DFT results

B3PW91 run on ScIn4N5 (I-4m2) finished: theoretical energy band gap = 1.47 eV
PET-MAD-S 1.6 (machine-learned potential) run on cubic PtZnSi (F4̄3m) finished: elastic constant C11 = 142.2 GPa, elastic constant C12 = 139.5 GPa, elastic constant C44 = -15.28 GPa
DFT-r2SCAN run on orthorhombic YNiAl₂ (Cmcm) finished: theoretical energy band gap = 0.00 eV
DFT-r2SCAN run on cubic Pt₆AuBi (Fm3̄m) (remark: without LO-TO splitting) finished: ω_max(Γ) = 164 cm^-1
vdW-DF-cx run on monoclinic Pt₃TeS₅ (Cm) finished: formation energy = -0.43 eV/atom
DFT-r2SCAN run on Pt4Zn3Al (I4/mmm) finished: N(E) within ~0.2 eV of EF = 0.202 states/eV per atom
DFT-PBEsol run on CuAl2-type AgIn₂, (110) in-plane biaxial strain of -1.5% finished: lowest optical phonon frequency at Γ (imaginary shown as negative) = 51.66 cm^-1
DFT-r2SCAN run on cubic indium metal (In) (Pm3̄n) finished: mean atomic volume = 27.0 Å3/atom; vs experimental value: In (I4/mmm): volume 26.14 Å³/atom (diffraction)
DFT-HSE06 run on hexagonal Zr₃IrRh₂Zn₃ (P6̄2m) finished: formation energy = -0.72 eV/atom
DFT (LDA) run on tetragonal Al₃InTe₄ (I4̄2m) (remark: doubtful: the cell and its end members may not have kept one structure) finished: alloy formation enthalpy from the I4/mcm parent compounds InTe and AlTe = 86.46 meV per atom
PET-OMat-S (machine-learned potential) run on orthorhombic PrNi₂SiGe (Cmcm) (remark: not the ground state) finished: mean atomic volume = 16.5 Å3/atom
DFT-HSE06 run on monoclinic In₂SnI₄ (C2/m) finished: theoretical direct band gap = 2.334 eV, hole effective mass (harmonic mean over directions) = 0.641 mₑ
DFT-PBEsol run on tetragonal Sc₄RhPd₃ (P4/mmm) finished: mean atomic volume = 17.1 Å3/atom
DFT-HSE06 run on tetragonal AuSbSn (P4/nmm) finished: theoretical energy band gap = 0.00 eV
DFT-PBEsol run on Ga3BN2P2 (P-4m2) finished: bulk elastic modulus = 146 GPa
DFT-HSE06 run on orthorhombic Al₃Ga₂N₄P (Imm2) finished: bulk elastic modulus = 169 GPa